Computed values

Boltzmann equation in PET-MAD, on a structure that the potential relaxed and DFT didn't predicts that CuPO3 [P212121] (temperature: 300) has a share of the lattice thermal conductivity that is tunnelling between modes at 300 K by the Boltzmann equation in a learned potential of 21.00 %, a share of the heat-carrying phonons' scattering that is by four-phonon collisions at 300 K by the Boltzmann equation in a learned potential of 21.0 %, a free path beyond which half of the heat is carried at 300 K by the Boltzmann equation in a learned potential of 2.6 nm, a lattice thermal conductivity along a at 300 K by the Boltzmann equation in a learned potential of 1.37 W/(m K), a lattice thermal conductivity along b at 300 K by the Boltzmann equation in a learned potential of 1.11 W/(m K) and a lattice thermal conductivity along c at 300 K by the Boltzmann equation in a learned potential of 1.74 W/(m K).
HSE06 with spin-orbit coupling predicts that Ge4TeSe3 [R3m] has a spin splitting at the conduction edge in HSE06 of 5 meV, a band gap with spin-orbit coupling in HSE06 of 0.23 eV, a share of the valence edge's spins on one axis in HSE06 of 50 %, a spin splitting at the valence edge in HSE06 of 221 meV, a linear coefficient of the valence edge's spin splitting in HSE06 of 1.78 eV Å and a linear coefficient of the conduction edge's spin splitting in HSE06 of 0.26 eV Å.
r2SCAN+rVV10 predicts that the (11-23) surface of Cu2S [P63/mmc] (remark: perhaps lowered by a distortion) has a surface energy of 0.44 J/m2.
PBEsol predicts that ScPt3B [P4mm, #99] has a volume of 14.7 Å³/atom.
r2SCAN+U gives Bi2CoMnO6 [C2/c, #15] a bulk modulus of 131 GPa.
r2SCAN gives NdZn5 [P6/mmm, #191] a density of 7.57 g/cm³, an energy above competing phases of -3 meV/atom and a states at Fermi level of 0.32 per eV per atom.
vdW-DF3-opt2 gives K4Bi2O [I4/mmm, #139] an energy of formation of -0.67 eV/atom.
r2SCAN predicts that Cd3Ga2Si2P4S4 [P-4, #81] has a computed band gap of 2.23 eV.
r2SCAN+U predicts that Hg2Ni3TeO8 [P2/c] has a bulk modulus of 82 GPa.
r2SCAN gives the (011) surface of Rb2SnTe4 [Pnma] (remark: perhaps lowered by a distortion) a surface energy of 0.21 J/m2.
r2SCAN, with independent particles gives AuO [C2/c] a film's extinction coefficient k at 193 nm of 1.17 and a film's refractive index n at 193 nm of 1.67.
r2SCAN gives ordered SnTe0.25Se1.75 [R3m, #160] a density of 5.68 g/cm³, an energy above competing phases of 22 meV/atom and a cohesive energy of 3.12 eV/atom.
r2SCAN gives PbTi2SnW2O12 [C2, #5] a volume of 12.3 Å³/atom.
r2SCAN gives V2NiSi [P4_2/mmc, #131] a net moment of 0.08 μB/atom.
r2SCAN+rVV10 predicts that InTaF6 [R-3] has an energy of formation of -3.15 eV/atom.
r2SCAN gives MoTe2 [C2/m] a volume of 27.9 Å³/atom. In experiments on MoTe2 (P63/mmc), the volume is 24.96 Å³/atom (diffraction).
r2SCAN predicts that Hf3CoRh2Bi3 [Pnma] has a net moment of 0.00 μB/atom.
r2SCAN+U gives CuRhO2 [P6_3/mmc, #194] a density of 7.02 g/cm³ and an energy above competing phases of -49 meV/atom.
r2SCAN predicts that BaY2Au2ZnSb4 [I-42d, #122] has a density of 8.03 g/cm³, an energy above competing phases of 114 meV/atom and a cohesive energy of 3.69 eV/atom.
r2SCAN+rVV10 gives TlCuSe4 [P2_12_12_1, #19] a volume of 24.7 Å³/atom.
Boltzmann equation in r2SCAN predicts that cubic ZrOS (temperature: 300) has a mean lattice thermal conductivity in r2SCAN at 300 K of 9.3 W/(m K), a lattice thermal conductivity in its worst direction at 300 K by the Boltzmann equation in r2SCAN of 9.27 W/(m K), a ratio of the best direction's lattice thermal conductivity to the worst's at 300 K by the Boltzmann equation in r2SCAN of 1.00, a mean width of the phonons, as a share of their frequency, at 300 K by the Boltzmann equation in r2SCAN of 0.75 % and a share of the lattice thermal conductivity that is tunnelling between modes at 300 K by the Boltzmann equation in r2SCAN of 1.95 %.
r2SCAN+U gives Mg4Ni6Ge2AsO16 [R3m, #160] a volume of 10.0 Å³/atom.
r2SCAN gives Hf5Zr2N2 [C2/m, #12] a density of 11.20 g/cm³, an energy above competing phases of 99 meV/atom, a cohesive energy of 6.70 eV/atom and a states at Fermi level of 0.86 per eV per atom.
r2SCAN+U, Reuss's bound at 300 K predicts that Mg9Fe3Al8Si12O48 [C2, #5] has a Reuss bulk modulus at 300 K by r2SCAN+U of 167.9 GPa.